| Compound | Space group | System | Method | Remark | Result | experimental value |
|---|---|---|---|---|---|---|
| Cu4O3 | I41/amd | -4.5% biaxial strain in the (001) plane, other dimensions held | DFT-PBE | - | magnetization M 0.14 μB per atom | - |
| La2Sb | I4/mmm | +1.6% biaxial strain in the (001) plane | DFT-PBEsol | - | ε_⊥ (normal to the (001) plane) -1.004 % | - |
| InPt5P | P4/mmm | -0.5% biaxial strain in the (110) plane | DFT-PBE | - | average volume per atom 16.0 Å³ per atom | - |
| scandium niobate (ScNbO4) | Cmmm | +2.4% biaxial strain in the (010) plane, other dimensions held | DFT-PBEsol | - | conduction-band effective mass 0.84 m_e | - |
| AlCuI3Br | Cm | at 1.5 GPa | PBE+D3(BJ) | - | (V − V_0)/V_0 -6.301 % | - |
| AlGaSb2 | R3m | +1.5% biaxial strain in the (0001) plane | PET-MAD-S 1.6 (machine-learned potential) | without LO-TO splitting | ω_max(Γ) 315 cm⁻¹ | - |
| cubic perovskite cesium calcium fluoride | - | - | DFT (LDA) | - | conduction-band effective mass 0.45 m_e | - |
| germanium selenide (GeSe) | - | two-dimensional crystal, on the lattice of SnSe | DFT-PBE | without LO-TO splitting | ω_max(Γ) 243 cm⁻¹ | - |
| NiPtSi | P6_3/mmc | - | DFT-PBEsol | - | E_f -0.54 eV/atom | - |
| WZrYbO6 | P4mm | - | DFT-PBEsol | - | average volume per atom 13.6 Å³ per atom | - |
| Ga2PAs | Cm | - | HSE06@PBE | - | computed minimum direct energy gap 1.709 eV | GaP0.5As0.5 (alloy, F-43m): smallest direct gap 2.04 eV (polycrystal, 1e+17 carriers per cm³, 300 K, electroreflectance) |
| SnGe6Si | R3m | +1% biaxial strain in the (11-20) plane | PET-OMAD-S (machine-learned potential) | - | E(ε) − E(0) 1.888 meV per atom; average in-plane stress (σ_xx + σ_yy)/2 (tensile > 0) 1.260 GPa | - |
| Pb2CGe | P3m1 | - | DFT-PBEsol | - | E_f 1.05 eV/atom | - |
| θ-Ga2Cu | - | -0.75% biaxial strain in the (001) plane | DFT-PBEsol | - | lowest zone-center optical phonon frequency (negative if imaginary) 69.66 cm⁻¹ | - |
| Pt10Tl2AsP | Pmmm | - | DFT-PBEsol | - | bulk modulus B 219 GPa | - |
| HgCs2S2 | Pbam | - | GLLB-SC | - | m_h* (harmonic average over directions) 3.472 m_e | - |
| high quartz (silica) | - | - | PBEsol+D3 | - | average volume per atom 13.7 Å³ per atom | volume 13.23 Å³/atom (diffraction) |
| cadmium fluoride (CdF2) | - | two-dimensional crystal | PET-OMat-S (machine-learned potential) | - | average in-plane Young's modulus of the sheet 37.39 N/m | - |
| Zn3PbSe2Te2 | Cm | - | SevenNet-l3i5+D3(BJ) (machine-learned potential) | - | average volume per atom 28.0 Å³ per atom | - |
| rhombohedral Sb | R-3m | - | DFT (LDA) | - | average volume per atom 29.8 Å³ per atom | volume 30.20 Å³/atom (diffraction) |
| NiPdBaAs2 | I-4m2 | +1% biaxial strain in the (110) plane | MACE-MPA-0 (machine-learned potential) | - | E(ε) − E(0) 0.929 meV per atom; average in-plane stress (σ_xx + σ_yy)/2 (tensile > 0) 0.683 GPa | - |
| TaVO5 | P21/m | - | B3LYP | - | computed energy gap 3.28 eV | - |
| CuNi2Co | P2/m | - | DFT (LDA) | doubtful: it includes the strain energy of another functional's geometry | E_f 0.09 eV/atom | - |
| Cr2OSeI2 | Pmm2 | - | DFT-PBEsol | - | electronic density of states near the Fermi level (within about 0.2 eV) 0.356 states/eV per atom; spin polarization ratio near the Fermi energy 99.08 %; largest on-site spin moment 3.505 Bohr magnetons | - |